First-principles data

hexagonal TaWN2 (P-6m2)
functional: DFT (PBEsol)
calculated band gap: 0.0 eV

Sr2SO (P4/mmm)
functional: HSE06@PBE
calculated band gap: 3.7 eV

delafossite AgInO2
functional: DFT (PBE)
remark: doubtful: the gap is so narrow that the bands may be crossed or inverted
calculated band gap: 0.1 eV
experimental value: band gap 2.05 eV (3-layer polytype, powder, diffuse reflectance)

WGeSi (Fdd2), on the lattice of TiGeSi
functional: revPBE
calculated band gap: 0.0 eV